Computed values

Within HSE06, Sr3PdGa10O20 (#12) is found to have a computed min. direct gap of 3.86 eV and a computed band gap including spin-orbit coupling of 3.83 eV.

Li2CrHfS4 (#10) was studied in HSE06, where its computed min. direct gap equals 0.54 eV.

Within HSE06, PtS2Cl6 (P-1) is found to have a computed min. direct gap of 3.04 eV, a computed band gap including spin-orbit coupling of 2.89 eV and a computed min. direct gap (incl. SOC) of 2.89 eV.

Within HSE06, Eu8(CN)(CN2)3I9 (P3m1) is found to have a computed min. direct gap of 2.60 eV and a computed band gap including spin-orbit coupling of 2.31 eV.

Within HSE06, BiCuMo2O8 (#1) is found to have a computed min. direct gap of 1.99 eV, a computed band gap including spin-orbit coupling of 1.66 eV and a computed min. direct gap (incl. SOC) of 1.67 eV.

K2TlTiBr6 (#2) was studied in HSE06, where its computed min. direct gap equals 2.60 eV and its computed band gap including spin-orbit coupling equals 2.49 eV.

Sr(IO3)2·H2O (#15) was studied in HSE06, where its computed min. direct gap equals 5.23 eV, its computed band gap including spin-orbit coupling equals 5.01 eV and its computed min. direct gap (incl. SOC) equals 5.18 eV.

C11H19NO6 (P-1) was studied in HSE06, where its computed min. direct gap equals 6.46 eV and its computed band gap including spin-orbit coupling equals 6.46 eV.

Within r²SCAN+rVV10, C5H11Cl2O3V (#2) is found to have a computed min. direct gap of 2.31 eV.

Within HSE06, CuMn2(AsO4)2 (P-1) is found to have a computed min. direct gap of 2.80 eV.

CoGeTeO6 (#163) was studied in HSE06, where its computed min. direct gap equals 3.60 eV and its computed band gap including spin-orbit coupling equals 3.54 eV.

K2Cd2IrO6 (C2/m) was studied in HSE06, where its computed min. direct gap equals 1.64 eV.

Within r²SCAN+rVV10, RbKRuCl6 (P312) is found to have a computed min. direct gap of 0.50 eV.

Within HSE06, K3CeSm3S8 (#166) (remark: 4f levels left out) is found to have a computed min. direct gap of 2.64 eV.

Ba2RhF8 (#12) was studied in HSE06, where its computed min. direct gap equals 2.36 eV.

Within r²SCAN+rVV10, Lu2SnAt2 (R-3m) is found to have a computed min. direct gap of 0.84 eV and a computed band gap including spin-orbit coupling of 0.00 eV.

Within HSE06, CaCTeO5 (Pbca) is found to have a computed min. direct gap of 5.48 eV, a computed band gap including spin-orbit coupling of 5.44 eV and a computed min. direct gap (incl. SOC) of 5.44 eV.

Within r2SCAN, Lu2Mo3O12 (P-421m) is found to have a computed min. direct gap of 3.96 eV.

tetragonal BaPbO3 (I4/mcm) was studied in r2SCAN, where its computed min. direct gap equals 0.12 eV and its computed band gap including spin-orbit coupling equals 0.10 eV.

Within HSE06, LiTlPu2O8 (#65) is found to have a computed min. direct gap of 2.47 eV.

TmNiSb (#216) was studied in r2SCAN (remark: 4f levels left out), where its computed min. direct gap equals 1.31 eV, its computed band gap including spin-orbit coupling equals 0.35 eV and its computed min. direct gap (incl. SOC) equals 1.23 eV. In the lab, it shows a band gap of 0.26 eV (polycrystal, 97% dense, Arrhenius fit of the intrinsic resistivity above 750 K).

spinel magnesium indium oxide was studied in GW (G0W0@r²SCAN), where its computed min. direct gap equals 4.13 eV, its renormalisation factor Z at the valence-band maximum equals 0.77, its QP weight at the CBM equals 0.84, its computed band gap including spin-orbit coupling equals 4.13 eV and its computed min. direct gap (incl. SOC) equals 4.13 eV.

C4H8N12O6 (P21/c) was studied in HSE06, where its computed min. direct gap equals 3.16 eV and its computed band gap including spin-orbit coupling equals 3.16 eV.

Cs2HoTmSe4 (#10) was studied in HSE06 (remark: 4f levels left out), where its computed min. direct gap equals 2.57 eV.